First-principles data

When Pt3V (Pm-3m) is measured, the saturation moment per atom is 0.025 μB (4.2 K, high-field magnetization to 150 kOe). BLYP gives cubic Pt3V (Pm-3m) a total magnetic moment per atom of 0.3 μB per atom. PBEsol predicts that monoclinic Au5Li2 (C2/m) has a formation energy of -0.3 eV/atom.